With PBE, we obtain for a 2D sheet of GeO an electron affinity χ of 2.59 eV.
With LDA, we obtain for NiAs₂ in Fm3̄m, no. 225 (uniaxial strain ∥ [110]: +0.5%) a calculated bandgap energy of 0.00 eV. In experiments on unstrained NiAs2 (β, rammelsbergite, marcasite type, Pnnm), the band gap is 0.05 eV (ceramic, thermal gap, approximate, from data at 400-500 K, resistivity vs temperature).
Calculations on WCu in P4/nmm, no. 129 (same cell size and shape as TiCu) with WC yield a D(E) averaged from about 0.2 eV below to about 0.2 eV above EF of 0.666 states/eV per atom and an average Fermi velocity of 3.586 10⁵ m/s.
Calculations on LaGe in Pnma with r²SCAN yield a D(E) averaged from about 0.2 eV below to about 0.2 eV above EF of 0.767 states/eV per atom.
With LDA, we obtain for AgIn in C2/m a lowest optical-branch frequency at the BZ center (negative for an imaginary mode) of 70.67 cm⁻¹.
With MACE-MPA-0 (machine-learned potential), we obtain for rock-salt RbBr a V/N of 42.8 Å³/atom. In experiments on it, the volume is 40.65 Å³/atom (diffraction).
Calculations on BaMnAsCl in Cm, no. 8 (+2.4% (001) biaxial strain) with vdW-DF-C09 yield a maximum local spin moment of 4.186 μB, an E_strain of 6.956 meV per atom and a direction-averaged in-plane stress σip (positive for tension) of 1.624 GPa.
Calculations on NbRu in Cmmm, no. 65 with SCAN (remark: doubtful: it includes the strain energy of another functional's geometry) yield an E − E(P4/mmm) of 155.6 meV per atom.